1. filled skutterudite LaRu$_4$Sb$_{12}$: revPBE shear modulus (isotropic average) 48.0 GPa, isotropic modulus of elasticity E 122 GPa, effective isotropic Poisson ratio 0.274, C$_{11}$ 180 GPa, C$_{12}$ 45.1 GPa, C$_{13}$ 45.1 GPa; vs observed: C11 = 167.6 GPa (single crystal, 77 K, ultrasound)
2. benitoite-type BaTiSi$_3$O$_9$: LAK shear modulus (isotropic average) 63.6 GPa, isotropic modulus of elasticity E 163 GPa, effective isotropic Poisson ratio 0.280, C$_{11}$ 201 GPa, C$_{12}$ 71.7 GPa, C$_{13}$ 85.6 GPa
3. gamma-Sn$_3$N$_4$: SCAN shear modulus (isotropic average) 107 GPa, isotropic modulus of elasticity E 269 GPa, effective isotropic Poisson ratio 0.257, C$_{11}$ 280 GPa, C$_{12}$ 137 GPa, C$_{13}$ 137 GPa; vs observed: shear modulus = 64 GPa (γ, spinel, nanoindentation)
4. AlB2-type ScB$_2$: rVV10 shear modulus (isotropic average) 192 GPa, isotropic modulus of elasticity E 431 GPa, effective isotropic Poisson ratio 0.123, C$_{11}$ 490 GPa, C$_{12}$ 50.5 GPa, C$_{13}$ 68.7 GPa; vs observed: Young's modulus = 480 GPa (experiment quoted from Levchenko et al.)
5. NaBrO3 (P213): revPBE+D3 shear modulus (isotropic average) 17.1 GPa, isotropic modulus of elasticity E 42.8 GPa, effective isotropic Poisson ratio 0.247, C$_{11}$ 55.7 GPa, C$_{12}$ 14.4 GPa, C$_{13}$ 14.4 GPa; vs observed: shear modulus = 16.69 GPa (cubic, single crystal, 300 K, Hill average of single-crystal constants, adiabatic, ultrasonic pulse), Poisson's ratio = 0.263 (cubic, single crystal, 300 K, Hill average of single-crystal constants, adiabatic, ultrasonic pulse), C11 = 54.78 GPa (single crystal), C12 = 17 GPa (single crystal, 298 K, ultrasonic)
6. Cr$_2$AlC MAX phase (P6$_3$/mmc): HSEsol shear modulus (isotropic average) 125 GPa, isotropic modulus of elasticity E 279 GPa, effective isotropic Poisson ratio 0.114, C$_{11}$ 293 GPa, C$_{12}$ 40.6 GPa, C$_{13}$ 39.3 GPa; vs observed: shear modulus = 116 GPa (211 MAX phase), Young's modulus = 245 GPa (polycrystal, ultrasonic speeds of sound), Poisson's ratio = 0.2
7. MgIn$_2$S$_4$ (Imma): r²SCAN0 shear modulus (isotropic average) 31.5 GPa, isotropic modulus of elasticity E 83.6 GPa, effective isotropic Poisson ratio 0.327
8. NdB6 (Pm-3m): BLYP shear modulus (isotropic average) 106 GPa, isotropic modulus of elasticity E 263 GPa, effective isotropic Poisson ratio 0.237, C$_{11}$ 437 GPa, C$_{12}$ 31.4 GPa, C$_{13}$ 31.4 GPa; vs observed: C11 = 469 GPa (single crystal, 200 K, ultrasonic), C12 = 73 GPa (single crystal, 200 K, ultrasonic)
9. HfB2O5 (P21/c): LAK shear modulus (isotropic average) 147 GPa, isotropic modulus of elasticity E 365 GPa, effective isotropic Poisson ratio 0.246, C$_{11}$ 422 GPa, C$_{12}$ 144 GPa, C$_{13}$ 109 GPa
10. monazite-(Nd) (NdPO$_4$): r²SCAN+D3 shear modulus (isotropic average) 64.3 GPa, isotropic modulus of elasticity E 166 GPa, effective isotropic Poisson ratio 0.288, C$_{11}$ 280 GPa, C$_{12}$ 73.6 GPa, C$_{13}$ 76.5 GPa; vs observed: shear modulus = 61 GPa (polycrystal), Young's modulus = 164 GPa (polycrystal)
11. helvine (Be$_3$Mn$_4$Si$_3$O$_{12}$S): PBE+U shear modulus (isotropic average) 45.7 GPa, isotropic modulus of elasticity E 120 GPa, effective isotropic Poisson ratio 0.318, C$_{11}$ 160 GPa, C$_{12}$ 85.5 GPa, C$_{13}$ 85.5 GPa
12. Ba4Ru3O10 (Cmce): GGA-PBE shear modulus (isotropic average) 39.6 GPa, isotropic modulus of elasticity E 105 GPa, effective isotropic Poisson ratio 0.322, C$_{11}$ 162 GPa, C$_{12}$ 72.7 GPa, C$_{13}$ 62.4 GPa
13. skutterudite CoAs3 (Im-3): rVV10 shear modulus (isotropic average) 77.5 GPa, isotropic modulus of elasticity E 186 GPa, effective isotropic Poisson ratio 0.202, C$_{11}$ 222 GPa, C$_{12}$ 45.1 GPa, C$_{13}$ 45.1 GPa
14. cubic ZrW$_2$O$_8$ (P2$_1$3): GGA-PBEsol shear modulus (isotropic average) 30.4 GPa, isotropic modulus of elasticity E 82.7 GPa, effective isotropic Poisson ratio 0.359, C$_{11}$ 150 GPa, C$_{12}$ 71.7 GPa, C$_{13}$ 71.7 GPa; vs observed: C11 = 128.4 GPa (alpha, cubic, 300 K, resonant ultrasound), C12 = 75.5 GPa (0 K, resonant ultrasound)
15. rock-salt CaTe (Fm-3m): OFR2 shear modulus (isotropic average) 26.8 GPa, isotropic modulus of elasticity E 66.2 GPa, effective isotropic Poisson ratio 0.236, C$_{11}$ 96.1 GPa, C$_{12}$ 14.5 GPa, C$_{13}$ 14.5 GPa
16. chalcopyrite CdSnAs$_2$: rVV10 shear modulus (isotropic average) 20.9 GPa, isotropic modulus of elasticity E 54.5 GPa, effective isotropic Poisson ratio 0.306, C$_{11}$ 64.9 GPa, C$_{12}$ 38.2 GPa, C$_{13}$ 38.3 GPa; vs observed: Young's modulus = 75 GPa
17. brucite Mg(OH)$_2$: r²SCAN0 shear modulus (isotropic average) 42.9 GPa, isotropic modulus of elasticity E 102 GPa, effective isotropic Poisson ratio 0.191, C$_{11}$ 179 GPa, C$_{12}$ 50.5 GPa, C$_{13}$ 13.2 GPa; vs observed: shear modulus = 35.8 GPa (Brillouin elastic constants), C11 = 156.7 GPa (brucite, trigonal, single crystal, 300 K, Brillouin scattering), C12 = 44.4 GPa (brucite (CdI2-type, trigonal), single crystal, 300 K, Brillouin spectroscopy), C13 = 12 GPa (brucite, trigonal, single crystal, 300 K, Brillouin scattering)
18. Bi2ZnB2O7 (Pba2, no. 32): LAK shear modulus (isotropic average) 50.0 GPa, isotropic modulus of elasticity E 129 GPa, effective isotropic Poisson ratio 0.290, C$_{11}$ 177 GPa, C$_{12}$ 64.9 GPa, C$_{13}$ 72.7 GPa
19. YCu$_2$ (Imma): revTPSS shear modulus (isotropic average) 23.5 GPa, isotropic modulus of elasticity E 65.0 GPa, effective isotropic Poisson ratio 0.385, C$_{11}$ 145 GPa, C$_{12}$ 65.6 GPa, C$_{13}$ 96.1 GPa
20. Cs2AgBiCl6 double perovskite (Fm-3m): r²SCAN shear modulus (isotropic average) 10.4 GPa, isotropic modulus of elasticity E 27.7 GPa, effective isotropic Poisson ratio 0.335, C$_{11}$ 45.6 GPa, C$_{12}$ 19.2 GPa, C$_{13}$ 19.2 GPa; vs observed: C11 = 42.8 GPa (single crystal, 293 K, Brillouin light scattering), C12 = 21.2 GPa (single crystal, 293 K, Brillouin light scattering)
21. ScF$_3$ (Pm$\bar{3}$m): vdW-DF3-opt2 shear modulus (isotropic average) 42.4 GPa, isotropic modulus of elasticity E 111 GPa, effective isotropic Poisson ratio 0.305, C$_{11}$ 247 GPa, C$_{12}$ 18.1 GPa, C$_{13}$ 18.1 GPa
22. CuCrO2 (R-3m): B3LYP shear modulus (isotropic average) 63.3 GPa, isotropic modulus of elasticity E 168 GPa, effective isotropic Poisson ratio 0.327, C$_{11}$ 242 GPa, C$_{12}$ 73.2 GPa, C$_{13}$ 114 GPa; vs observed: C11 = 242 GPa (experimental value quoted from Aktas et al.)
23. rock-salt YbSe (Fm-3m): PBE+D3 shear modulus (isotropic average) 43.7 GPa, isotropic modulus of elasticity E 105 GPa, effective isotropic Poisson ratio 0.195, C$_{11}$ 159 GPa, C$_{12}$ 6.1 GPa, C$_{13}$ 6.1 GPa
24. strontianite (SrCO3) (Pnma): r²SCAN+D3 shear modulus (isotropic average) 34.0 GPa, isotropic modulus of elasticity E 87.3 GPa, effective isotropic Poisson ratio 0.284, C$_{11}$ 78.7 GPa, C$_{12}$ 35.9 GPa, C$_{13}$ 47.5 GPa; vs observed: shear modulus = 32 GPa (strontianite (aragonite type), single crystal, 298 K, aggregate from single-crystal stiffnesses, Brillouin spectroscopy)